DFT results

HSE06 run on Cs4BeGa3Ti3O12(AsO4) [P1] finished: calculated least direct gap = 5.50 eV, calculated band gap with spin-orbit coupling = 5.46 eV, density = 4.02 g/cm³, energy above competing phases = 7 meV/atom
G0W0 with the Bethe-Salpeter equation (from r²SCAN) run on TaVO5 [Pnma] finished: calculated optical gap by G0W0 and the Bethe-Salpeter equation = 3.48 eV, energy of the lowest direct exciton by G0W0 and the Bethe-Salpeter equation = 3.51 eV, calculated binding energy of the exciton that the optical gap counts = 0.53 eV
HSE06 run on proustite Ag3AsS3 finished: calculated band gap = 1.78 eV [measured: optical gap = 2.01 eV (with the transitions taken as indirect, at an unstated temperature, from a Tauc plot)]
HSE06 run on YSn2O3Cl [P4/nmm] finished: calculated least direct gap = 2.54 eV
HSE06 run on MgF2 [P-3m1] finished: calculated band gap = 9.28 eV [measured: MgF2 (P42/mnm): band gap = 12.4 eV (reflectance)]
r2SCAN run on RbTi3N4 [P21/c] finished: density = 3.67 g/cm³, energy above competing phases = 13 meV/atom, cohesive energy = 5.75 eV/atom, states at Fermi level = 0.28 per eV per atom
r2SCAN run on Ba4Ti2Nb10O17F2 [I4/mmm] finished: net magnetic moment = 0.00 μB per atom
r²SCAN+rVV10 run on Ba3Sc8In3S16 [R-3m] finished: volume = 23.9 Å³ per atom
r2SCAN run on Zn2Sn5Te8 [R-3m] finished: density = 6.06 g/cm³, energy above competing phases = 48 meV/atom, cohesive energy = 2.78 eV/atom, states at Fermi level = 0.43 per eV per atom
r2SCAN run on Li3TaO4 [Pmn21] finished: shear modulus = 31 GPa, Young's modulus = 80 GPa
r²SCAN+D4 run on Te3S2O15 [P21/m] finished: formation energy = -1.03 eV per atom
HSE06 run on sulvanite Cu3NbS4 finished: calculated band gap = 2.63 eV
HSEsol run on Ag7Zn16In2Al7Te32 [Cm], nonmagnetic calculation finished: volume = 29.2 Å³ per atom
r²SCAN+rVV10 run on CdSc2SeS3 [R-3m] finished: net magnetic moment = 0.00 μB per atom
G0W0 with spin-orbit coupling run on InSiS3 [P-31m] finished: calculated band gap = 2.30 eV
r²SCAN+rVV10 run on Mg3Si4O10F2 [Cc] finished: density = 2.88 g/cm³, energy above competing phases = -9 meV/atom, cohesive energy = 6.12 eV/atom
r²SCAN+rVV10 run on (101)-oriented Ba2ScSbO3 surface [P4/nmm] finished: surface energy = 0.65 J/m²
HSE06 run on Sr3SiO [P63/m] finished: formation energy = -1.31 eV per atom
r²SCAN with the RPA's correction run on Pt5AlSi [P4/mmm] finished: mean energy of a set of vacancies with the RPA's correction = 1.42 eV
r2SCAN run on (30-2)-oriented YZr11N16 surface [Pm] finished: surface energy = 1.65 J/m²
r2SCAN run on (110)-oriented C11b MoGe2 surface finished: work function = 4.19 eV
r2SCAN run on NbSbO4 [Pnna] finished: volume = 13.8 Å³ per atom [measured: NbSbO4 (Pna21): volume = 13.47 Å³/atom (diffraction)]
r²SCAN+rVV10 run on NaTiSiSb [P4/nmm] finished: density = 4.22 g/cm³, cohesive energy = 3.84 eV/atom, states at Fermi level = 0.406 per eV per atom
r²SCAN+rVV10 run on Tl2HgCdInTa3O14 [C2/m] finished: calculated least direct gap = 0.93 eV